Calculated properties

crystal, space group, system, method, remark, result, expt.
monoclinic Cu2CdSiS3Se, Cm, -, hybrid DFT (HSE06), doubtful: it includes the strain energy of another functional's geometry, E_f -0.62 eV/atom, -
cubic RbCaIrH6, F-43m, -, DFT-PBEsol, -, static dielectric constant ε_0 13.0, -
orthorhombic Lu2O3, Pbcn, -, DFT-PBEsol, -, lowest optical-branch frequency at the BZ center (negative for an imaginary mode) 71.96 1/cm; ⟨ε_∞⟩ 4.509; zero-frequency electronic refractive index (directional average) 2.123, "Lu2O3 (Ia-3): electronic permittivity = 4, refractive index = 1.9349 (single crystal, at 589.3 nm, small-prism refractometry)"
tetragonal Co4NiAu, P4/mmm, -, DFT (r2SCAN), -, E_f 0.11 eV/atom, -
Ba3SiO, Imma, at 3 GPa, DFT-PBEsol, without LO-TO splitting, maximum zone-center phonon frequency (no LO-TO splitting) 342 1/cm, -
SrCl2, Pnma, -, hybrid DFT (HSE06), -, E_f -2.67 eV/atom, "SrCl2 (cubic, Fm-3m): formation enthalpy = -828.9 kJ/mol (298 K)"
monoclinic Sr2AgAuPSb, Cm, -, rev-vdW-DF2, -, mean atomic volume 26.2 A^3/atom, -
tetragonal Pd4S, P-42_1c, -, mBEEF, -, E_f -0.18 eV/atom, formation enthalpy = -16.5 kcal/mol (298 K)